Relaxed structures from a DFT study of GaSb (F-43m) with N on 3.12% of the Sb sites (5.5×10²⁰ cm⁻³); periodic array of neutral dopants, at the undoped r2SCAN+rVV10 lattice

They can include metastable forms, forms that only their symmetry keeps from distorting, and reference structures, such as a clean host or a free molecule. Many lattices were held, and may come from another functional.

A doped cell (32 Ga, 1 N and 31 Sb atoms), relaxed in r2SCAN on the undoped crystal's lattice:
64
Lattice="12.2093 0 0 0 12.2093 0 0 0 12.2093" pbc="T T T"
Ga 6.093 0 0.001
Ga 3.054 3.037 0
Ga 0.001 6.117 0
Ga 9.17 9.155 0.001
Sb 1.525 1.425 1.427
Sb 1.527 7.734 1.424
Sb 4.476 10.683 1.423
Sb 10.784 10.683 1.426
Sb 7.633 1.519 1.521
Sb 4.571 4.58 1.519
Sb 10.69 4.577 1.521
Sb 7.628 7.637 1.52
Ga 3.053 -0.001 3.04
Ga 0.006 3.006 3.007
Ga 3.045 6.152 3.003
Ga -0.001 9.156 3.04
Ga 6.056 9.163 3.004
Ga 9.204 12.202 3.007
Ga 6.105 3.053 3.053
Ga 9.155 6.103 3.055
Sb 4.573 1.518 4.58
Sb 10.691 1.518 4.577
Sb 1.526 4.579 4.578
Sb 7.632 4.577 4.579
Sb 4.572 7.637 4.576
Sb 10.69 7.636 4.581
Sb 1.528 10.682 4.579
Sb 7.63 10.682 4.578
Ga 3.049 3.006 6.15
Ga 9.157 3.051 6.105
Ga 6.106 6.104 6.102
Ga 3.054 9.155 6.119
Ga 0.003 12.208 6.118
Ga 0.006 6.15 6.153
Ga 9.203 9.161 6.151
Ga 6.06 12.203 6.152
Sb 7.63 1.519 7.639
Sb 4.573 4.577 7.638
Sb 10.691 4.579 7.639
Sb 7.633 7.636 7.638
Sb 1.528 1.426 7.731
Sb 1.525 7.732 7.733
Sb 4.479 10.683 7.732
Sb 10.783 10.683 7.731
Ga 9.17 -0.001 9.158
Ga 0.001 3.038 9.158
Ga 6.059 3.007 9.163
Ga 3.052 6.118 9.157
Ga 9.205 6.15 9.164
Ga 6.093 9.156 9.157
Ga 0.313 9.475 9.471
Ga 2.737 11.896 9.47
Sb 4.479 1.425 10.682
Sb 10.783 1.427 10.684
Sb 1.528 4.578 10.684
Sb 7.63 4.579 10.684
Sb 4.476 7.734 10.684
Sb 10.785 7.731 10.682
N 1.524 10.686 10.682
Sb 7.631 10.681 10.684
Ga 2.733 9.477 11.89
Ga 0.313 11.897 11.895
Ga 9.203 3.007 12.205
Ga 6.056 6.153 12.203
